First-principles data

B19 PtTi(0 0 1) surface (space group No. 51), 14.5 Å film / DFT (PBE) / density of states N(E) averaged over approximately EF ± 0.2 eV: 0.996 states/eV per atom
P (phosphorus) (space group No. 64), point defect S_P, 1 in 24 / DFT-LDA / density of states N(E) averaged over approximately EF ± 0.4 eV: 0.174 states/eV per atom
Cs2PdPt2Se4 (space group No. 69) / DFT-LDA / formation energy: -0.7 eV/atom
AgFeO2 (silver ferrite) (space group No. 166), point defect V_Fe^{0}, 28-atom cell / DFT (PBEsol) / mean outward displacement of first-shell atoms from the defect site: 0.153 Å / max. displacement of host atoms: 0.160 Å
Al2CoCu3 (space group No. 166) / DFT (PBEsol) / density of states N(E) averaged over approximately EF ± 0.2 eV: 0.777 states/eV per atom / spin polarization near the Fermi level: -33.03 % / max. atomic spin moment ms: 0.793 Bohr magnetons
WS2 (tungsten disulfide) (space group No. 194), isolated sheet, 1 layer / HSE06 hybrid DFT / computed direct band gap: 2.454 eV [measured: bulk WS2 (P63/mmc): smallest direct gap = 1.98 eV (300 K, A exciton transition energy, exciton binding not added)]
TiMoS3Se (space group P3m1), neutral Se-on-S antisite (site 1 of 6), 36-atom cell / DFT (PBE) / density of states N(E) averaged over approximately EF ± 0.4 eV: 0.271 states/eV per atom
ordered W0.5Mo0.5S2 (space group No. 8), isolated sheet, 2 layers / r2SCAN+D3(BJ) / cleaving energy: 0.5 J/m^2
AlInSe3 (space group No. 161) / DFT (PBEsol) / formation energy: -0.6 eV/atom
BiSbSnTe4 (space group No. 12), isolated sheet, 1 layer / rev-vdW-DF2 / cleaving energy: 0.3 J/m^2
CSi7 (space group No. 12) / revTPSS / density of states N(E) averaged over approximately EF ± 0.4 eV: 0.099 states/eV per atom
tetragonal lead titanate (space group No. 99), point defect Pb_Ti^{0}, 30-atom cell, from the pure elements / DFT (PBEsol) (remark: doubtful) / E_form: 7.8 eV
AlBN2, isolated sheet / DFT-LDA / VBM depth below vacuum: 5.6 eV
ordered In0.5Ga0.25Al0.25N (space group No. 8), point defect Al_In^{0} (site 1 of 2), 32-atom cell / HSE06@PBE / computed widest gap in the density of states around EF: 1.871 eV / computed HOMO-LUMO energy gap ΔEHL: 1.871 eV
Ca2Cl3Br (space group P-6m2), (11-20) surface, 7.1 Å film / r2SCAN meta-GGA / conduction band minimum below the vacuum level: 1.8 eV
MoN2Zr(11-20) surface (space group No. 187), 5.9 Å film / DFT-LDA / work function Φ: 4.0 eV
ordered InSe0.5S0.5, point defect In_Se^{0} in a sheet, 36-atom cell / PBE+D3 (remark: doubtful) / work function Φ: 5.3 eV
ScAlO3 (scandium aluminate) (space group No. 161) / DFT (PBE) (remark: without LO-TO splitting) / highest optical phonon frequency at Γ: 678 cm-1
hexagonal zinc telluride(11-20) surface (space group No. 186), 4.3 Å film / HSE06@PBE / conduction band minimum below the vacuum level: 2.5 eV [measured: ZnTe (F-43m): electron affinity = 3.53 eV]
SnReS4 (space group P-6m2), Sb substituting for S (next to 3 Re), 1 in 16 / optB88-vdW / substitution energy: 0.6 eV
GeIn2Te4 (space group No. 160) / r2SCAN+rVV10 / formation energy: -0.3 eV/atom
PbSnSe3 (space group P3m1), sheet, 1 layer / rev-vdW-DF2 / average nearest-neighbor distance: 2.792 Å / vertical height h between the lowest and highest atoms: 7.247 Å / cell parameter a: 3.994 Å
C2TaV (space group No. 123) / rVV10 / density of states N(E) averaged over approximately EF ± 0.2 eV: 0.517 states/eV per atom / Fermi-surface average of vF: 5.079 10⁵ m/s
GeSi6Sn5 (space group No. 8) / DFT (PBEsol) / enthalpy of mixing ΔH_mix from the Cm end members SiGe and SiSn: -7.604 meV per atom
Ag3In, (10-10) film, about 8 Å thick / WC (remark: doubtful) / density of states N(E) averaged over approximately EF ± 0.2 eV: 0.333 states/eV per atom
Fe3Ni2 (space group C2/m) / DFT (PBE) / density of states N(E) averaged over approximately EF ± 0.2 eV: 1.007 states/eV per atom / spin polarization near the Fermi level: -58.58 % / max. atomic spin moment ms: 2.580 Bohr magnetons [measured: Fe0.6Ni0.4 (alloy, Fm-3m): ordered moment = 2.44 μB (polycrystal, for Fe, 298 K, disordered, neutron scattering)]
1T-hafnium disulfide / r2SCAN+rVV10 (remark: doubtful: it includes the strain energy of another functional's geometry) / formation energy: -1.9 eV/atom
ZnInGaTe4 (space group I-4) / r2SCAN+D3(BJ) (remark: doubtful: it includes the strain energy of another functional's geometry) / formation energy: -0.5 eV/atom
PdNiGeSi (space group Pmc21) / r2SCAN meta-GGA / density of states N(E) averaged over approximately EF ± 0.2 eV: 0.254 states/eV per atom
CoPt, (11-20) film, about 8 Å thick ({110} on the underlying cubic axes) / DFT (PBE) / density of states N(E) averaged over approximately EF ± 0.2 eV: 1.256 states/eV per atom / spin polarization near the Fermi level: -75.01 % / max. atomic spin moment ms: 2.067 Bohr magnetons
PdPtS2(1 0 0) surface (space group No. 10), 9.2 Å film / DFT (PBE) / surface formation energy: 0.6 J/m^2
BeSnAs2 (space group R3m), (11-20) surface, 4.0 Å film / SCAN / VBM depth below vacuum: 5.4 eV